Calculated properties

Measurements on unstrained WSe2 (P63/mmc) find a volume of 20.15 Å³/atom (diffraction). We ran r²SCAN+rVV10 on 2H-WSe2 in P63/mmc (-2% biaxial strain in the (0001) plane) and found that its volume per atom is 20.0 A^3/atom.
When PdGeO2 in R-3m (+2.4% biaxial strain parallel to (0001)) is calculated with DFT-LDA, the electronic density of states near the Fermi level (within about 0.2 eV) is 0.585 states/eV per atom and the mean Fermi speed is 2.782 10⁵ m/s.
When KAgO in I4/mmm (shear strain of +1.5% between the [110] and [001] directions) is calculated with HSE06@PBE, the calculated Eg^dir is 2.966 eV.
When AuSn8Sb in C222 (+1.5% biaxial strain parallel to (001)) is calculated with DFT (PBE), the volume per atom is 28.7 A^3/atom.
In experiments on Si0.5Ge0.5 (diamond-type random alloy, Fd-3m), the highest zone-centre phonon is 490 cm⁻¹ (film, 300 K, Raman scattering). We ran GFN1-xTB (tight binding) on SiGe in P3m1 (+3% biaxial strain parallel to (0001)) (remark: without LO-TO splitting) and found that its maximum zone-center phonon frequency (no LO-TO splitting) is 394 cm-1.
When AuCd3 in Pm-3m (-0.8% biaxial strain parallel to (001)) is calculated with MACE-MPA-0 (machine-learned potential), the energy difference ΔE with respect to the unstrained lattice is 0.579 meV atom⁻¹ and the half-trace of the in-plane stress tensor (compression negative) is -0.580 GPa.
When InAlN2 in P3m1 is calculated with DFT-LDA, the volume per atom is 12.7 A^3/atom.
When La2NiAlO6 in P4/mmm is calculated with DFT (PBEsol) (remark: doubtful), the maximum site-projected spin moment is 0.299 μ_B.
When CsRbSc2Se4 in C2/m (-1.5% strain applied along the [001] axis) is calculated with DFT-LDA, the hole eff. mass (directional harmonic avg.) is 0.369 m_0.
We ran rev-vdW-DF2 on MoSeTe in P63mc and found that its bulk modulus B0 is 46 GPa.
When PtAu in P4/mmm (+1% biaxial strain parallel to (110)) is calculated with DFT (PBEsol), the volume per atom is 16.0 A^3/atom.
As measured, Nb (Im-3m) has a volume of 18.56 Å³/atom (diffraction). We ran GFN1-xTB (tight binding) on Nb and found that its volume per atom is 19.1 A^3/atom.